{"formula": "C8H14CaN4O8S2", "sg": "P-1", "xc": "r²SCAN+rVV10", "electron density-of-states effective mass [m0]": 5.2, "effective density of states at the conduction band edge at 300 K [per cm³]": 3e+20, "E_CB2 − E_CB1 [eV]": 0.00, "hole effective mass mh* [m0]": 12, "hole DOS effective mass [m0]": 9.5, "Nv at 300 K [per cm³]": 7.3e+20}
{"formula": "Li₂NaSb₂Y", "sg": "P3̄m1, #164", "xc": "HSE06", "computed bandgap [eV]": 0.36}
{"formula": "HfP₆Sc₅", "sg": "C2/m, #12", "xc": "r²SCAN", "perceptual lightness L*": 70, "CIELAB a* (+ red, − green)": -2, "CIELAB yellow-blue coordinate b*": 1, "chroma in the CIE L*a*b* colour space": 2}
{"formula": "Mg2Ga4Sn", "sg": "P-1", "xc": "r²SCAN", "Fermi-level density of states [per eV per atom]": 0.28}
{"formula": "GaK₂NaO₃", "sg": "Cmme, #67", "xc": "r²SCAN shifted to the HSE06 gap", "index of refraction for a-polarized light (589 nm)": 1.69, "refractive index nb at 589 nm": 1.69, "real part of the refractive index for E ∥ c at 589 nm": 1.67}
{"formula": "LaPt3Au9", "sg": "C2/m", "xc": "r²SCAN", "electric field gradient Vzz at La [×10²¹ V/m²]": 4.95, "electric field gradient asymmetry η at the lanthanum nucleus": 0.43, "unsigned quadrupole coupling constant (QCC) of La [MHz]": 24.7, "highest-frequency La NQR line [MHz]": 5.19}
{"formula": "Cd₂O₅U", "sg": "C2/c, #15", "xc": "r²SCAN", "stiffness matrix element C46 [GPa]": 3.2}
{"formula": "KIrH2Cl8", "sg": "P-1", "xc": "r²SCAN+rVV10", "VB1–VB2 splitting in the spin channel of the VBM [eV]": 0.14}
{"formula": "Co₂Ge₂PdPt", "sg": "P4mm, #99", "xc": "r²SCAN", "Fermi-level density of states [per eV per atom]": 0.27}
{"formula": "Ba₇Cl₂H₁₂", "sg": "P6̄, #174", "xc": "r²SCAN", "energy above the convex hull [meV per atom]": 0.0, "atomisation energy per atom [eV/atom]": 3.13, "volumetric mass density [g/cm3]": 4.17}
{"formula": "AcBaFeO₄", "sg": "I4mm, #107", "xc": "r²SCAN+U", "E_form [eV/atom]": -2.86}
{"formula": "O₄PSc", "sg": "P6₃mc, #186", "xc": "r²SCAN", "volume [Å³ per atom]": 21.7, "measured": "O4PSc (I41/amd): volume = 10.43 Å³/atom (diffraction)"}
{"formula": "Na3NpGe2Te6", "sg": "C2/m", "xc": "r²SCAN+rVV10", "Js [T]": 0.088, "spin polarization at the Fermi level [%]": -26}
{"formula": "Al₂Br₈NaRb", "sg": "R3̄, #148", "xc": "r²SCAN+rVV10", "E_form [eV/atom]": -1.53}
{"formula": "AuNbZn₂", "sg": "P4/mmm, #123", "xc": "r²SCAN", "bulk modulus B [GPa]": 147}
{"formula": "Ag₃Ge₅Sr₆", "sg": "Cm, #8", "xc": "r²SCAN", "maximum ρλ over the transport axes [×10⁻¹⁶ Ω m²]": 169}
{"formula": "NiO₆OsSr", "sg": "P312, #149", "xc": "r²SCAN+U shifted to the HSE06 gap", "static refractive index n(0)": 2.68, "optical dielectric constant": 7.16, "n(589 nm)": 2.71, "double refraction at long wavelengths": 0.409, "Δn at 589 nm": 0.158, "direct absorption onset at α = 1 μm⁻¹ [eV]": 1.25}
{"formula": "W2RhPt", "sg": "Pmm2", "xc": "r²SCAN", "stiffness matrix element C44 [GPa]": 172, "stiffness matrix element C55 [GPa]": 140, "stiffness matrix element C66 [GPa]": 149}
{"formula": "Ag₂AlPdSc₄", "sg": "R3̄m, #166", "xc": "r²SCAN", "bulk modulus B [GPa]": 94}
{"formula": "Au₆Bi₂Ge", "sg": "P3̄m1, #164", "xc": "r²SCAN", "absorption cross section per particle volume (C_abs/V) for a small sphere immersed in water, 400 to 700 nm [μm²/μm³]": 12, "absorption cross section per particle volume (C_abs/V) for a small sphere immersed in water, 700 to 1350 nm [μm²/μm³]": 3.7}
{"formula": "AgBr₆K₂Mo", "sg": "R3̄m, #166", "xc": "r²SCAN+U+rVV10", "mean Bader atomic volume of potassium [Å³]": 24.8, "mean Bader atomic volume of silver [Å³]": 18.6, "mean Bader atomic volume of molybdenum [Å³]": 15.0, "mean Bader atomic volume of bromine [Å³]": 37.6}
{"formula": "CdGe₂Y₂", "sg": "P4/mbm, #127", "xc": "r²SCAN", "occupation n_4d per Y atom": 2.2, "barycentre of the filled part of the Y 4d band referenced to the Fermi energy [eV]": -2.33, "occupation n_4d per Cd atom": 9.9, "barycentre of the filled part of the Cd 4d band referenced to the Fermi energy [eV]": -9.22, "occupation n_4s per Ge atom": 1.4, "barycentre of the filled part of the Ge 4s band referenced to the Fermi energy [eV]": -8.96}
{"formula": "Cl₆LiRuTl₂", "sg": "P3̄m1, #164", "xc": "r²SCAN+rVV10", "absolute local spin moment on Ru including SOC [μ_B]": 0.71}
{"formula": "V8CrAl2", "sg": "C2/m", "xc": "r²SCAN", "Drude plasma energy ħΩ_p [eV]": 1.94, "rms band velocity at the Fermi level [×10⁵ m/s]": 1.79, "ρ0λ product [×10⁻¹⁶ Ω m²]": 26.0, "lowest free-carrier plasma energy [eV]": 1.24, "maximum Drude plasma frequency [eV]": 2.46, "figure of merit ρλ along the optimal transport axis [×10⁻¹⁶ Ω m²]": 16.7}
{"formula": "BaCsPaS₄", "sg": "I4mm, #107", "xc": "r²SCAN+rVV10", "electric field gradient Vzz at Cs [×10²¹ V/m²]": -1.41, "electric field gradient asymmetry η at the cesium nucleus": 0.00, "unsigned quadrupole coupling constant (QCC) of Cs [MHz]": 0.117, "highest-frequency Cs NQR line [MHz]": 0.025, "electric field gradient Vzz at Ba [×10²¹ V/m²]": -5.01, "electric field gradient asymmetry η at the barium nucleus": 0.00}
{"formula": "AsCHfTa", "sg": "P6̄m2, #187", "xc": "r²SCAN", "density of states at the Fermi energy including spin-orbit interaction [per eV per atom]": 0.13}
{"formula": "Ga₂HfTi", "sg": "I4₁md, #109", "xc": "r²SCAN", "Hf 5d contribution to N(EF) in states per eV per Hf atom": 0.45, "Ti 3d contribution to N(EF) in states per eV per Ti atom": 0.76, "Ga 4s contribution to N(EF) in states per eV per Ga atom": 0.002, "Ga 4p contribution to N(EF) in states per eV per Ga atom": 0.082}
{"formula": "Cu₂F₂O", "sg": "Ibam, #72", "xc": "r²SCAN+U", "volume [Å³ per atom]": 11.2}
{"formula": "Cl₆NaPbY", "sg": "P3̄1c, #163", "xc": "HSE06", "computed lowest direct bandgap [eV]": 5.18, "computed fundamental gap including spin–orbit effects [eV]": 4.15, "computed smallest direct gap including spin–orbit coupling (SOC) [eV]": 4.24}
{"formula": "HfLi₃S₆Sc₂", "sg": "C2/m, #12", "xc": "r²SCAN", "average Bader charge of Li [e]": 0.91, "average Bader charge of Sc [e]": 1.80, "average Bader charge of Hf [e]": 2.17, "average Bader charge of S [e]": -1.42}
{"formula": "Cs₃H₅Zn", "sg": "I4/mcm, #140", "xc": "r²SCAN", "electric field gradient Vzz at Zn [×10²¹ V/m²]": -0.71, "electric field gradient asymmetry η at the zinc nucleus": 0.00, "unsigned quadrupole coupling constant (QCC) of Zn [MHz]": 2.10, "highest-frequency Zn NQR line [MHz]": 0.629}
{"formula": "CaMg2Rh3O8", "sg": "R3m", "xc": "r²SCAN", "Ca 3d contribution to N(EF) in states per eV per Ca atom": 0.014, "Rh 4d contribution to N(EF) in states per eV per Rh atom": 0.26, "O 2p contribution to N(EF) in states per eV per O atom": 0.050}